rhombohedral CdMnTe2 (space group R3m) / HSE06 (remark: not the ground state) / calculated bandgap energy 1.49 eV; vs experimental value: CdMnTe2 (alloy, F-43m): band gap = 2.2 eV (293 K, optical absorption edge)
trigonal Ga2AlP3 (space group P3m1), +2% biaxial strain parallel to (0001) / CHGNet 0.3.0 (machine-learned potential) (remark: without LO-TO splitting) / highest-frequency Γ mode without LO–TO splitting 281 1/cm
trigonal TiCoNiSi6 (space group P3m1), P = 2.5 GPa / PBE / volume per atom 14.0 Å³/atom
zinc-blende cadmium selenide, +1.5% uniaxial strain parallel to [001] / B3LYP / calculated direct band gap 1.524 eV; vs experimental value: unstrained CdSe (sphalerite, F-43m): band gap = 1.7 eV (300 K, direct)
monoclinic Pt2PdNiSi4 (space group Pm) / MACE-MPA-0 (machine-learned potential) / lowest optical phonon frequency at Γ (imaginary shown as negative) 56.28 1/cm
rock-salt SnSe (space group Fm-3m), +1.5% uniaxial strain along [001] / PBE / energy relative to the unstrained structure 2.203 meV atom⁻¹ / uniaxial stress (tension positive) 1.645 GPa
SnSb2S2Te2, isolated sheet / HSE06@PBE (remark: doubtful: the step to a band edge, which was taken from another method's bands, may not hold here) / calculated direct band gap 0.451 eV
orthorhombic ordered Hf0.75Ti0.25O2 (space group C222) / PBEsol / effective mass of electrons 0.90 m_0